Computed values

When ZrMo2O8 (C2/c) is measured, the volume is 13.00 Å³/atom (diffraction). GGA-PBE predicts that ZrMo2O8 (C2/c) has a cell volume per atom of 13.5 Å³ per atom.
PBE+D3 predicts that GeSiO4 (C2) (-1.5% uniaxial strain along [001]) has a cell volume per atom of 14.9 Å³ per atom.
In the lab, unstrained LaTa3O9 (Pnma) shows a volume of 12.11 Å³/atom (diffraction). GGA-PBEsol gives LaTa₃O₉ (C2/m, No. 12) (+0.8% uniaxial strain along [001]) a cell volume per atom of 14.1 Å³ per atom.
Experiment gives Hf3N4 (I-43d) a volume of 10.75 Å³/atom (diffraction). GGA-PBE predicts that spinel trihafnium tetranitride has a cell volume per atom of 13.4 Å³ per atom.
GGA-PBEsol gives BaSrHgAs₂ (P3m1, No. 156) (+3% uniaxial strain along [1-100]) a cell volume per atom of 30.0 Å³ per atom.
r²SCAN gives In₂GaYN₄ (Pm, No. 6) (+2% uniaxial strain along [001]) a cell volume per atom of 15.1 Å³ per atom.
GGA-PBEsol gives Pd3Ni5 (Pm) (+1.2% biaxial strain in the (001) plane) a cell volume per atom of 12.4 Å³ per atom.
Experiment gives MnSiN2 (Pna21) a volume of 10.89 Å³/atom (diffraction). r²SCAN gives manganese silicon nitride (Pna2₁, No. 33) (no spin) a cell volume per atom of 9.6 Å³ per atom.
GGA-PBEsol gives SnSiO4 (C2) (+3% uniaxial strain along [001]) a cell volume per atom of 18.5 Å³ per atom.
SevenNet-0+D3(BJ) (machine-learned potential) gives ScIn₃O₆ (P3̄m1, No. 164) (-1.6% uniaxial strain along [11-20]) a cell volume per atom of 13.4 Å³ per atom.
PET-OMat-S (machine-learned potential) gives Al₂NP (P3m1, No. 156) a cell volume per atom of 15.3 Å³ per atom.
GGA-PBE predicts that BAlAs₂ (P4̄m2, No. 115) has a cell volume per atom of 18.5 Å³ per atom.
GGA-PBEsol predicts that W4AlS8 (F-43m) has a cell volume per atom of 17.4 Å³ per atom.
When Bi2O3 (P-421c) is measured, the volume is 16.88 Å³/atom (diffraction). MACE-MPA-0 (machine-learned potential) predicts that bismuth trioxide (P3̄m1, No. 164) has a cell volume per atom of 15.8 Å³ per atom.
r²SCAN predicts that MoPAs (Cmc2₁, No. 36) (+1.2% uniaxial strain along [100]) has a cell volume per atom of 15.9 Å³ per atom.
LAK predicts that PtCuAl (P3m1, No. 156) (at 9 GPa) has a cell volume per atom of 13.7 Å³ per atom.
SevenNet-0 (machine-learned potential) predicts that SrAuMnAs₂ (I4̄m2, No. 119) has a cell volume per atom of 22.5 Å³ per atom.
When unstrained LiZnN (F-43m) is measured, the volume is 9.67 Å³/atom (diffraction). CHGNet 0.3.0 (machine-learned potential) predicts that Nowotny–Juza lithium zinc nitride (+1.6% biaxial strain in the (110) plane) has a cell volume per atom of 10.1 Å³ per atom.
PET-OMat-S (machine-learned potential) gives CoNi2Fe (P4/mmm) a cell volume per atom of 11.0 Å³ per atom.
SevenNet-l3i5 (machine-learned potential) predicts that ZrMoN₂ (P6̄m2, No. 187) (+1% biaxial strain in the (0001) plane) has a cell volume per atom of 11.4 Å³ per atom.
PET-OMat-S (machine-learned potential) gives InGaPAs (Cm, No. 8) (+3% biaxial strain in the (001) plane) a cell volume per atom of 26.0 Å³ per atom.
GGA-PBEsol gives TaNb₂N₃ (R32, No. 155) (-2% biaxial strain in the (0001) plane) a cell volume per atom of 10.3 Å³ per atom.
PET-OMAD-S (machine-learned potential) gives AgCuAl₃ (Cm, No. 8) (+0.8% uniaxial strain along [100]) a cell volume per atom of 15.0 Å³ per atom.
PBE+D3(BJ) predicts that ZrSSe (P3m1, No. 156) has a cell volume per atom of 22.9 Å³ per atom.